Calculated properties

MgGeO3 (space group P-31c, trigonal)
functional: DFT (r2SCAN)
bulk elastic modulus: 176 GPa
measured: MgGeO3 (ilmenite, R-3): bulk modulus 195 GPa (diamond-anvil powder XRD)

Mn3Pd (space group Pmmm, orthorhombic)
functional: DFT (r2SCAN)
bulk elastic modulus: 102 GPa

Sr9As16Te9 (space group Pmn21, orthorhombic)
functional: r²SCAN+rVV10
bulk elastic modulus: 34 GPa

Hf4SbTe (space group P4/nmm, tetragonal)
functional: DFT (r2SCAN)
bulk elastic modulus: 120 GPa

La4Ti3O12 (space group P-1, triclinic)
functional: DFT (r2SCAN)
bulk elastic modulus: 128 GPa

NbIr (space group P4/mmm)
functional: DFT (r2SCAN)
bulk elastic modulus: 276 GPa
measured: bulk modulus 301 GPa (CuAu type)

LaRu3Rh3As4 (space group P-6m2, hexagonal)
functional: DFT (LDA)
bulk elastic modulus: 219 GPa

MgTa2F12 (space group R-3, rhombohedral)
functional: DFT (r2SCAN)
bulk elastic modulus: 17 GPa

InSe (space group R-3m)
functional: r²SCAN+rVV10
bulk elastic modulus: 28 GPa
measured: InSe (3-layer polytype, R3m): bulk modulus 24 GPa (single crystal, single-crystal X-ray diffraction under pressure)

YGeTe3 (space group P-31m, trigonal)
functional: DFT (r2SCAN)
bulk elastic modulus: 16 GPa

MnVW4Se12 (space group P-6, hexagonal)
functional: r²SCAN+rVV10
bulk elastic modulus: 45 GPa

InSn2Sb (space group I-42d)
functional: r²SCAN+rVV10
bulk elastic modulus: 42 GPa

Ba4Nd2Cu5TaO14 (space group P4/mbm)
functional: DFT (r2SCAN)
bulk elastic modulus: 116 GPa

TaW3C4 (space group P63/mmc, hexagonal)
functional: DFT (r2SCAN)
bulk elastic modulus: 379 GPa

Tl4V2O7 (space group P-3m1, trigonal)
functional: DFT (r2SCAN)
bulk elastic modulus: 37 GPa

LuPd7 (space group Fm-3m)
functional: DFT (r2SCAN)
bulk elastic modulus: 165 GPa